{"compound": "Sr6Se5S", "space_group": "C2/m", "system": "p-type transport", "method": "HSE06 with spin–orbit coupling", "peak thermoelectric power factor per relaxation time at 300 K [×10¹⁰ W/(m K² s)]": 6.4, "peak thermoelectric power factor per relaxation time at 600 K [×10¹⁰ W/(m K² s)]": 17, "peak thermoelectric power factor per relaxation time at 900 K [×10¹⁰ W/(m K² s)]": 30}
{"compound": "ZrMg6S8", "space_group": "Fm-3m", "system": "at 300 K", "method": "r²SCAN", "frequency below which phonons contribute 50% of κ_L [cm^-1]": 66, "frequency below which phonons contribute 90% of κ_L [cm^-1]": 232}
{"compound": "Li2SeO4·H2O", "space_group": "P2_1", "method": "r²SCAN", "heat of formation [eV per atom]": -1.4, "experiment": "formation enthalpy -1419 kJ/mol for Li2H2SeO5 (298.15 K, National Bureau of Standards evaluation of thermochemical measurements)"}
{"compound": "InPtY", "space_group": "P-62m", "method": "r²SCAN", "yttrium phonon band centre [cm^-1]": 128, "platinum phonon band centre [cm^-1]": 88, "indium phonon band centre [cm^-1]": 122}